| Formula | Symmetry | System | Functional | Remark | Result | expt. |
|---|---|---|---|---|---|---|
| α-quartz germanium oxide | P3_121 | - | BEEF-vdW | - | formation enthalpy -1.59 eV/atom | formation enthalpy -131.7 kcal/mol (quartz type) |
| orthorhombic SiSe2 | Ibam | - | r²SCAN-L | - | lattice parameter a 6.241 Å; b 9.829 Å; c lattice constant 5.899 Å | a = 5.998 Å (structure determination, on the paper's own axes) |
| orthorhombic Fe7C3 | Pnma | - | r²SCAN | - | formation enthalpy 0.19 eV/atom | - |
| Heusler Ni2HfAl | Fm-3m | - | HSE06 | - | total magnetic moment per atom 0.15 μB/atom | - |
| CsCl-type HfRh | - | - | HSE06 | - | lattice parameter a 3.256 Å | a = 3.227 Å (CsCl type, X-ray diffraction) |
| monoclinic K2CuIn3Se6 | C2/c | - | r²SCAN+D3 | - | formation enthalpy -0.92 eV/atom | - |
| hexagonal CsMnBr3 (cesium manganese tribromide) | P6_3/mmc | - | MS2 | - | elastic stiffness coefficient c33 38.7 GPa; elastic stiffness coefficient c44 2.8 GPa; elastic stiffness coefficient c66 8.3 GPa | C33 39.3 GPa (single crystal, 298 K, ultrasonic phase comparison), C44 2.9 GPa (single crystal, 298 K, ultrasonic phase comparison) |
| cubic Laves phase GdPt2 | - | - | BEEF-vdW, with its ensemble's spread | - | formation enthalpy -1.07 eV/atom | formation enthalpy -299.9 kJ/mol (powder, direct synthesis calorimetry) |
| bcc metallic lithium | - | - | r²SCAN0 | - | average volume per atom 21.2 Å³ per atom | volume 21.05 Å³/atom (20 K, diffraction) |
| orthorhombic Pd2Al | Pnma | - | LAK | - | formation enthalpy -0.70 eV/atom | - |
| orthorhombic BaEr2ZnO5 | Pnma | - | HSE06+D3 | - | average volume per atom 13.1 Å³ per atom | volume 13.61 Å³/atom (diffraction) |
| stannite-type CCoTS | - | - | B3LYP | - | lattice parameter a 5.499 Å; c lattice constant 11.071 Å | a = 5.399 Å (tetragonal) |
| orthorhombic Sr2Si5N8 | Pmn2_1 | at the r²SCAN equilibrium geometry | r²SCAN0 | - | computed minimum direct band gap 5.51 eV | optical gap 4.4 eV (approximate, reflection spectrum) |
| hexagonal Fe2Mo3O8 | P6_3mc | - | BLYP | - | formation enthalpy -1.77 eV/atom | - |
| rock salt strontium monoselenide | - | - | HSEsol | - | K0 47 GPa | bulk modulus 46.7 GPa (298 K, isothermal) |
| rock salt tantalum monocarbide | - | - | B3LYP | - | K0 328 GPa | bulk modulus 330 GPa |
| tetragonal LaC2 | I4/mmm | - | r²SCAN+D3 | - | lattice parameter a 3.935 Å; c lattice constant 6.561 Å | a = 3.94, c = 6.572 Å (body-centred tetragonal) |
| EuF2 | Fm-3m | - | HSEsol | - | computed minimum direct band gap 2.49 eV | - |
| brucite magnesium dihydroxide | - | - | optB86b-vdW | - | average volume per atom 8.1 Å³ per atom | volume 8.15 Å³/atom (diffraction) |
| rock salt lithium fluoride | - | - | rev-vdW-DF2 | - | formation enthalpy -3.08 eV/atom | formation enthalpy -147.45 kcal/mol (single crystal, 298.15 K) |
| monoclinic NaSb | P2_1/c | - | OFR2 | - | average volume per atom 28.5 Å³ per atom | volume 29.80 Å³/atom (diffraction) |
| orthorhombic Na2Ga2GeS6 | Fdd2 | - | HSEsol | - | computed minimum direct band gap 3.88 eV | band gap 3.1 eV |
| tetragonal BaMn2Sb2 | I4/mmm | - | PBE0 | - | computed minimum direct band gap 1.74 eV | band gap 0.41 eV (tetragonal ThCr2Si2-type, four-probe electrical resistivity) |
| cubic NdB6 (neodymium hexaboride) | Pm-3m | - | HSEsol | - | lattice parameter a 4.102 Å | a = 4.128 Å |
| geikielite (magnesium metatitanate) | R-3 | - | r²SCAN+D3 | - | top Γ-point phonon frequency ν_max with the long-range dipole-dipole (LO-TO) correction 823 cm⁻¹ | - |
| B2 ScAg | Pm-3m | - | r²SCAN+rVV10 | - | cohesive energy (Ec) 3.95 eV/atom | - |
| chalcanthite (CuSO4·5H2O) | - | - | LDA | - | average volume per atom 7.9 Å³ per atom | volume 8.54 Å³/atom (100 K, diffraction) |
| tetragonal perovskite lead titanium oxide | - | - | rev-vdW-DF2 | - | formation enthalpy -2.48 eV/atom | formation enthalpy -1194 kJ/mol (298 K, Kubaschewski's thermochemical tables) |
| AlB2-type chromium diboride | P6/mmm | - | r²SCAN+D4 | - | K0 235 GPa | bulk modulus 228 GPa |
| 1T-platinum(IV) sulfide | P-3m1 | - | PBE | it relaxed far from the starting structure | lattice parameter a 3.577 Å; c lattice constant 6.494 Å | a = 3.55 Å (CdI2 type) |
| Li3NiCoMnO6 | C2 | - | PBE | - | spin moment per Ni atom 1.49 μ_B; spin moment per Mn atom 2.43 μ_B | - |
| B2 YAu | Pm-3m | - | PBEsol | - | average volume per atom 22.4 Å³ per atom | volume 22.54 Å³/atom (diffraction) |